Computed values

Calculations on Sr2TiFeO6 (P4/mmm) with r2SCAN+rVV10 yield a DOS near EF (about ±0.2 eV) of 0.088 states/eV per atom, a spin polarization near EF of 44.02 % and a largest atomic spin magnetic moment of 3.084 Bohr magnetons.
Experimentally, Fe3Se4 (monoclinic Cr3S4 type, C2/m) has an ordered moment of 2.27 μB (powder, for Fe, 4.2 K, neutron diffraction). Calculations on Fe3Se4 (C2/m, no. 12) (FM ordering) with r2SCAN meta-GGA yield a DOS near EF (about ±0.4 eV) of 0.557 states/eV per atom, a spin polarization near EF of -16.22 % and a largest atomic spin magnetic moment of 1.669 Bohr magnetons.
With AM05, we obtain for SrGeN2 (P4/nmm, no. 129) a formation enthalpy of -0.58 eV per atom.
With DFT (PBE), we obtain for NbMnB (Fmmm, no. 69) a DOS near EF (about ±0.2 eV) of 0.757 states/eV per atom, a spin polarization near EF of 12.98 % and a largest atomic spin magnetic moment of 1.043 Bohr magnetons.
With GW (G0W0@PBEsol), we obtain for Al2PAs (R3m) a calculated direct band gap of 2.919 eV.
As measured, BaTiO3 (Pm-3m) has a band gap of 3.41 eV (thermal gap from high-temperature equilibrium conductivity (above 600 C), conductivity minimum vs PO2). Calculations on cubic BaTiO3 with GW (G0W0@LDA) yield a calculated electronic band gap of 3.14 eV.
Calculations on Ta5Nb (P2/m, no. 10) (biaxially strained by +1.5% in the (001) plane) with SevenNet-0 (machine-learned potential) yield a volume per atom of 18.3 Å^3/atom.
Calculations on Pt2GaSb (Pmn2_1, no. 31) with TPSS yield a calculated electronic band gap of 0.00 eV.
Calculations on Ac2ZnHg (Fm-3m, no. 225) with r2SCAN meta-GGA yield a calculated electronic band gap of 0.00 eV.
Calculations on Ta4NbMo3C4 (Pm, no. 6) with DFT-LDA (remark: doubtful: it includes the strain energy of another functional's geometry) yield a formation enthalpy of -0.45 eV per atom.
With r2SCAN meta-GGA, we obtain for Sr2NiWO6 (I4/m) a net magnetic moment μ of 0.20 μB per atom.
Experimentally, unstrained SnO (romarchite, P4/nmm) has a = 3.79, c = 4.83 Å. Experimentally, unstrained SnO (tP4, P4/nmm) has a density of 6.45 g/cm³. With PBE+D3(BJ), we obtain for α-SnO (biaxially strained by +0.8% in the (100) plane) a unit-cell edge length c of 4.786 Å, a volumetric mass density of 6.346 g cm⁻³, a mean distance to the closest neighbouring atom of 2.239 Å, a distance from oxygen to the closest atom in its first coordination shell of 2.239 Å, a maximum first-shell O–neighbour separation r_max of 2.250 Å and an ε⊥ (normal to the (100) plane) of -0.810 %.
As measured, unstrained AlN (P63mc) has a shear modulus of 131 GPa and a Young's modulus of 300 GPa (technical ceramic, density 3.0 g/cm3). With DFT (PBE), we obtain for zinc-blende AlN (using the GaN cell parameters) a Voigt–Reuss–Hill shear modulus of 111.7 GPa, a Young's modulus (Voigt–Reuss–Hill average) of 259.2 GPa, a single-crystal elastic constant C11 of 219.9 GPa, a single-crystal elastic constant C12 of 80.98 GPa and a single-crystal elastic constant C44 of 153.5 GPa.
Calculations on PbTi2HfO6 (P4/mmm, no. 123) with DFT (PBEsol) yield a DOS near EF (about ±0.2 eV) of 0.294 states/eV per atom.
Calculations on a sheet of TiSeTe with DFT (PBEsol) yield a lowest zone-center optical phonon frequency (negative if imaginary) of 72.07 cm^-1.
When WS2 (P63/mmc) at ambient pressure is measured, the highest zone-centre phonon is 438.3 cm⁻¹ (powder, 300 K, infrared reflectance). With PET-OMAD-S+D3(BJ) (machine-learned potential), we obtain for 3R-WS2 (R3m) (at 0.5 GPa) (remark: without LO-TO splitting) a highest-frequency Γ mode without LO–TO splitting of 435 cm^-1.